In experiments on YTaO4 (P2/c), the optical gap is 5.1 eV (at an unstated temperature, from absorption and luminescence, on a powder). According to GW (G0W0@PBEsol), M'-yttrium tantalate has a calculated band gap of 5.82 eV.

According to DFT-PBE, Na2CaNI (space group P4/mmm) has a calculated band gap of 0.00 eV.

At the rVV10 level, InB3N4 (space group Imm2) (pressurized to 3 GPa) shows a calculated band gap of 0.00 eV.

At the rev-vdW-DF2 level, HfZr3O8 (space group P4/mmm) (pressurized to 3 GPa) shows a calculated band gap of 3.51 eV.

At the DFT-PBE level, Al2W3Hf3C4 (space group P3m1) shows a calculated band gap of 0.00 eV.

At the hybrid DFT (HSE06) level, InSc2N3 (space group P-3m1) shows a calculated band gap of 2.16 eV.

According to WC, AlAg2Li (space group P4/mmm) (+1% (001) biaxial strain) has a calculated band gap of 0.00 eV.

When GaAs0.25Sb0.75 (alloy, F-43m) is measured, the band gap is 0.68 eV (polycrystal, 300 K, optical). At the r2SCAN+rVV10 level, Ga4Sb3As (space group P-43m) (remark: doubtful: so small a gap may close between the k-points) shows a calculated band gap of 0.09 eV.

According to r2SCAN+rVV10, Al2SeS (space group P-6m2) has a calculated band gap of 1.48 eV.

At the optB88-vdW level, WVC2 (space group Pmm2) (-1.5% (001) biaxial strain) shows a calculated band gap of 0.00 eV.

At the DFT (r2SCAN) level, lead diselenite (space group P2_1/c) (-1.5% uniaxial deformation along [010], cell otherwise fixed) shows a calculated band gap of 3.56 eV.

At the vdW-DF-C09 level, VCoO4 (space group Cmmm) shows a calculated band gap of 0.00 eV.

At the BLYP level, InSnAg4 (space group R3) (pressurized to 8 GPa) shows a calculated band gap of 0.00 eV.

According to PW91, Ti2Pt2GeSi (space group R3m) has a calculated band gap of 0.89 eV.

At the AM05 level, MnMgSb2 (space group P4/nmm) shows a calculated band gap of 0.00 eV.

Experiment gives unstrained PbSnO3 (Fd-3m) a band gap of 2.8 eV (powder, UV-vis diffuse reflectance). According to DFT-PBE, lead metastannate (space group I4/m) (-3% (001) biaxial strain) has a calculated band gap of 1.54 eV.

According to WC, Al2NP (space group R-3m) has a calculated band gap of 0.00 eV.

According to HSE06@PBE, Ga4TeSe2S (space group Cm) (-2.4% biaxial strain in the (001) plane) has a calculated band gap of 0.79 eV.

At the AM05 level, Bi3Ge (space group Cm) (using the Bi3Sb cell parameters) shows a calculated band gap of 0.00 eV.

According to DFT-PBE, NbMoCN (space group P4/mmm) has a calculated band gap of 0.00 eV.

According to GW (G0W0@PBEsol), ZnBaPF (space group P4/nmm) has a calculated band gap of 1.19 eV.

In the lab, unstrained WO3 (P21/c) shows a band gap of 2.75 eV. According to HSE06@PBE, alpha-tungsten(VI) oxide (space group P4/nmm) (-4.5% biaxial strain in (110), no Poisson relaxation) has a calculated band gap of 2.25 eV.

According to DFT-PBE, SnPbCs2Cl6 (space group P4/mmm) (shear strain of +1.5% between the [110] and [001] directions) has a calculated band gap of 1.44 eV.

According to r2SCAN+D3(BJ), Al2In2SbPAs2 (space group P1) (ordering with P1 symmetry, 56% of pairs unlike) has a calculated band gap of 0.90 eV.

According to DFT-PBEsol, In4PAs2Sb (space group Pm) (+1.5% (001) biaxial strain) has a calculated band gap of 0.00 eV.

Experiment gives NaBiS2 (alloy, Fm-3m) a band gap of 1.4 eV (nanostructure, optical absorption). At the PBE0 level, NaBiS2 (space group R-3m) (at 1.5 GPa) shows a calculated band gap of 2.81 eV.

At the r2SCANh level, SnNiLa2O6 (space group P2_1/c) (+1.5% (001) biaxial strain) shows a calculated band gap of 3.95 eV.

According to HSE06@PBE, Cd2Mg2SSeTe2 (space group Pmm2) (-0.5% (001) biaxial strain) has a calculated band gap of 1.86 eV.

According to LAK, Al6CuIr (space group P-6m2) (pressurized to 2.5 GPa) has a calculated band gap of 0.00 eV.

At the DFT-PBE level, Sn2BaCaO6 (space group P4/mmm) (using the CaPbSn2O6 cell parameters) shows a calculated band gap of 1.12 eV.

According to HSE06@PBE, SnSiSe4 (space group C2) has a calculated band gap of 1.79 eV.

At the GW (G0W0@PBE) level, BiSbS3 (space group R3m) shows a calculated band gap of 0.62 eV.